SeOF2 (P2_1/m, no. 11) by HSE06+D3 (remark: doubtful: two programs disagree under rev-vdW-DF2) -> atomic volume 17 Å3/atom [experiment: SeOF2 (Pca21): volume 16.44 Å³/atom (diffraction)]
Al2Sc3Y3N8 (R3m, no. 160), uniaxial strain ε = +0.75% along [1-100] by GGA-PBEsol -> atomic volume 12 Å3/atom
AgNCO (P2_1/m, no. 11) by PBEsol+D3(BJ) -> atomic volume 14 Å3/atom [experiment: volume 14.89 Å³/atom (diffraction)]
PbCo2Mn (Fm-3m, no. 225), uniaxial strain ε = -1.5% along [001] by GGA-PBEsol -> atomic volume 13 Å3/atom
β-O (R-3m) by MACE-MPA-0+D3(BJ) (machine-learned potential) -> atomic volume 20 Å3/atom
Na2CdGeS4 (I-42m) by r²SCAN -> atomic volume 25 Å3/atom
Cs2ZnS2 (Ibam) by PET-OMAD-S (machine-learned potential) -> atomic volume 31 Å3/atom
D019 Fe3Ge, -2.4% (0001) biaxial strain by GGA-PBEsol -> atomic volume 11 Å3/atom [experiment: unstrained Fe3Ge (P63/mmc): volume 12.21 Å³/atom (diffraction)]
omega-Ti by HSEsol -> atomic volume 16 Å3/atom [experiment: Ti (P63/mmc): volume 17.66 Å³/atom (diffraction)]
CuAsSeTe (R-3m, no. 166) by rev-vdW-DF2 -> atomic volume 23 Å3/atom
AlGa2BiN4 (C2, no. 5) by HSE -> atomic volume 13 Å3/atom
GaCd2LiSe4 (I-42m, no. 121) by HSE -> atomic volume 26 Å3/atom